| crystal | space group | system | method | remark | result | measured |
|---|---|---|---|---|---|---|
| tetragonal Al3Cu3NbTa | P4mm | +1.5% (001) biaxial strain | r2SCAN | - | strain along the (001) plane normal -1.640 % | - |
| cubic La3OY | Pm-3m | - | PBEsol | - | νH 0.261; vL (polycrystal) 3.939 km s⁻¹; transverse acoustic velocity vT in polycrystalline form 2.240 km s⁻¹; Debye temperature from elastic constants 248.9 K | - |
| ZrPtS4 | Cm | - | r²SCAN-L | doubtful: it includes the strain energy of another functional's geometry | heat of formation -0.8 eV/atom | - |
| triclinic As2Cd3O8 | P-1 | - | HSE06 | without LO-TO splitting | ω_max(Γ) 857 cm-1 | - |
| trigonal GaInP2 | P3m1 | - | LDA (VWN) | - | calculated minimum direct band gap 0.450 eV | Ga0.5In0.5P (alloy, F-43m): band gap 1.9 eV (298 K, direct, random alloy (disordered Ga/In)) |
| InGa6P7 | R3m | - | PBEsol | doubtful | electron effective mass 0.19 mₑ | - |
| Mg2Zn3STe4 | R3m | - | r2SCAN | - | directionally averaged hole effective mass (harmonic mean) 0.321 mₑ | - |
| orthorhombic AsB3PSb | Imm2 | - | vdW-DF | - | cell volume per atom 15 Å^3/atom | - |
| tetragonal ScY2Zn | P4mm | - | PET-OMat-S (machine-learned potential) | - | cell volume per atom 26 Å^3/atom | - |
| orthorhombic Al7Cu | Pmmm | - | EAM (force field) | - | cell volume per atom 16 Å^3/atom | - |
| orthorhombic Ga2InSi | Pmmm | - | HSE06 | - | calculated band-gap energy 0.0 eV | - |
| monoclinic CsHTe | P2_1/m | - | HSE06 | - | calculated band-gap energy 3.4 eV | - |
| orthorhombic AuCa2Pt | Amm2 | - | PET-OMAD-S (machine-learned potential) | - | cell volume per atom 23 Å^3/atom | - |
| orthorhombic GeRu | Pnma | - | HSE06 | - | calculated band-gap energy 0.0 eV | GeRu (B20 cubic, P213): band gap 0.15 eV (ceramic, electrical resistivity) |
| tetragonal Pd2PtSn | P4/mmm | - | PBEsol | - | near-Fermi-level density of states (DOS, window half-width ≈ 0.2 eV) 0.261 states/eV per atom; average vF 3.022 10⁵ m/s; shear modulus (VRH average) 71.45 GPa; VRH Young's modulus 191.1 GPa; second-order elastic constant C11 266.4 GPa; second-order elastic constant C12 172.8 GPa | - |
| rhombohedral InNV2 | R-3m | - | HSE06 | - | calculated band-gap energy 0.0 eV | - |
| GeSbTe3 | P21/m | - | r²SCAN+rVV10 | - | heat of formation -0.1 eV/atom | - |
| MgCd2S3 | Cmc21 | - | PBEsol | - | static dielectric constant κ 8 | - |
| rhombohedral CaS2Y | R-3m | - | HSE06 | - | near-Fermi-level density of states (DOS, window half-width ≈ 0.2 eV) 0.293 states/eV per atom; average vF 7.257 10⁵ m/s | - |
| thortveitite-type Sc2Ge2O7 | C2/m | - | HSE06 | - | wavenumber of the lowest-lying optical phonon at the Brillouin zone centre (negative if imaginary) 52.01 cm-1 | - |
| trigonal NbSe3TeW | P3m1 | - | BEEF-vdW | - | heat of formation -0.5 eV/atom | - |
| tetragonal Ca4In | I4/m | - | r2SCAN | - | heat of formation -0.2 eV/atom | - |
| orthorhombic CaGa2Se2Te2 | Cccm | - | PET-OMAD-S (machine-learned potential) | without LO-TO splitting | ω_max(Γ) 257 cm-1 | - |
| trigonal HfTe6TiZr | P3m1 | - | rVV10 | - | second-order elastic constant C33 44.56 GPa; second-order elastic constant C44 15.08 GPa; νH 0.241 | - |
| tetragonal AgAlGeS4 | I-4 | - | r2SCAN | - | density 3.591 g/cm³; avg. NN distance rNN 2.282 Å; cell length a 5.634 Å; lattice constant c 9.781 Å; average distance from S to its 3 nearest neighbors 2.351 Å | - |
| trigonal Al3Cu2 | P-3m1 | +2% [11-20] uniaxial strain | r2SCAN | - | cell length a 4.099 Å; lattice constant c 4.980 Å; density 4.704 g/cm³; avg. NN distance rNN 2.455 Å; shortest Cu nearest-neighbour distance 2.443 Å; distance from Cu to its farthest first-shell neighbor 2.897 Å | unstrained Al3Cu2 (P-3m1): a = 4.106, c = 5.094 Å (powder) |
| triclinic CrTa2Ti2 | P-1 | - | optPBE-vdW | - | near-Fermi-level density of states (DOS, window half-width ≈ 0.4 eV) 1.335 states/eV per atom | - |
| orthorhombic HgSe | Pnma | - | r²SCAN+rVV10 | - | calculated minimum direct band gap 0.399 eV | HgSe (F-43m): band gap 0.0 eV (zero-gap material) |
| Au2SiS3 | Cc | - | r²SCAN+rVV10 | - | electron effective mass 0.43 mₑ | - |
| trigonal Ca2O3Sr | P-3m1 | under 12 GPa pressure | LDA | - | wavenumber of the lowest-lying optical phonon at the Brillouin zone centre (negative if imaginary) 143.9 cm-1; ⟨ε∞⟩ 3.978; orientationally averaged refractive index in the long-wavelength limit 1.994; birefringence (ne − no) 0.003 | - |
| orthorhombic Mo2NbTa3W6 | Immm | - | r²SCAN+D3(BJ)-ATM+SOC | - | heat of formation -0.1 eV/atom | - |
| trigonal HfNi2P2 | P-3m1 | in the unit cell of TaNi2P2 | r2SCAN | - | avg. NN distance rNN 2.263 Å; avg. NN distance at the Hf site (12 neighbors) 2.770 Å | - |